Computed values

monoclinic HgAlGaS4 (space group #3); MACE-MPA-0 (machine-learned potential); volume: 23.7 Å³/atom
orthorhombic SnWO5 (space group #38), -1% (010) biaxial strain; MACE-MPA-0 (machine-learned potential); volume: 14.3 Å³/atom
tetragonal Sn3MgO4 (space group #99); LDA; volume: 16.6 Å³/atom
InGaN2 (space group P4/mmm); SevenNet-l3i5 (machine-learned potential); volume: 11.6 Å³/atom
MgCdZn2O4 (space group Pm), -0.8% biaxial strain in the (001) plane; GGA-PBE; volume: 13.3 Å³/atom
trigonal GaAlNSb (space group #156); PET-OMAD-S (machine-learned potential); volume: 17.3 Å³/atom
cubic Cs2PdF6 (space group #225); PET-MAD-S 1.6+D3(BJ) (machine-learned potential); volume: 19.8 Å³/atom [experiment: volume = 20.25 Å³/atom (diffraction)]
orthorhombic K2Ti2MnO7 (space group #18); PBE+U; volume: 17.6 Å³/atom
orthorhombic FePt2Mn (space group #47); GGA-PBEsol (remark: not the ground state); volume: 13.8 Å³/atom
orthorhombic WMoN2 (space group #25), uniaxial [100] strain of -0.75%; PET-OMAD-S (machine-learned potential); volume: 10.0 Å³/atom
cubic NbMo (space group #221); GGA-PBEsol; volume: 16.3 Å³/atom
tetragonal SnGeSi14 (space group #111); GFN1-xTB (tight binding); volume: 22.6 Å³/atom
trigonal W2SSe3 (space group #156), uniaxial [1-100] strain of -0.5%; SevenNet-l3i5+D3(BJ) (machine-learned potential); volume: 19.2 Å³/atom
huntite-type LaFe3B4O12, -0.75% (0001) biaxial strain; PET-OMat-S (machine-learned potential) (remark: not the ground state); volume: 10.5 Å³/atom [experiment: unstrained LaFe3B4O12 (R32): volume = 10.09 Å³/atom (diffraction)]
rhombohedral CoIrNi2Si8 (space group #166); PET-OMAD-S (machine-learned potential); volume: 13.4 Å³/atom
monoclinic Pt2Ni6GeSi7 (space group #6), at 15 gigapascals; GGA-PBE; volume: 12.2 Å³/atom
monoclinic Sn4S3Se5 (space group #8), -1.5% (010) biaxial strain; LDA; volume: 22.9 Å³/atom
ZnSnPAs (space group I212121), -2% biaxial strain in the (001) plane; GGA-PBE; volume: 24.2 Å³/atom
rhombohedral ScInAl2O6 (space group #146), +1% (11-20) biaxial strain; RPBE; volume: 10.6 Å³/atom
InAgTe2 (space group P-421m); r²SCAN; volume: 29.1 Å³/atom [experiment: InAgTe2 (I-42d): volume = 33.02 Å³/atom (diffraction)]
orthorhombic calcium bromide; GGA-PBEsol; volume: 31.9 Å³/atom [experiment: volume = 32.74 Å³/atom (diffraction)]
trigonal AuGaO2 (space group #156); GGA-PBE; volume: 13.9 Å³/atom
orthorhombic InNa3O2 (space group #47); SevenNet-l3i5 (machine-learned potential); volume: 17.6 Å³/atom
rhombohedral Ti2CN (space group #166), uniaxial [1-100] strain of +1.5%; GGA-PBE; volume: 10.0 Å³/atom
SrSnNbTiO6 (space group F-43m), -0.75% biaxial strain in the (001) plane; PET-OMAD-S (machine-learned potential); volume: 12.3 Å³/atom
hexagonal HfCo6Ge6 (space group #191), +2.4% (0001) biaxial strain; PET-OMat-S (machine-learned potential); volume: 13.7 Å³/atom
trigonal TaSi3C2Ge2 (space group #156); GFN1-xTB (tight binding); volume: 15.4 Å³/atom
trigonal In2GaAlN4 (space group #156), +1% (11-20) biaxial strain; GFN1-xTB (tight binding); volume: 15.1 Å³/atom
wurtzite InSb (space group P63mc); GGA-PBEsol; volume: 34.6 Å³/atom [experiment: InSb (F-43m): volume = 33.85 Å³/atom (diffraction)]
rhombohedral Ti2Si3C5 (space group #160), -2.4% (0001) biaxial strain; GGA-PBEsol; volume: 10.9 Å³/atom
RhAl3 (space group Pm-3m), -1% uniaxial strain along [111]; PET-OMat-S (machine-learned potential); volume: 14.5 Å³/atom
tetragonal DyPt2Si2 (space group #129); CHGNet 0.3.0 (machine-learned potential); volume: 17.4 Å³/atom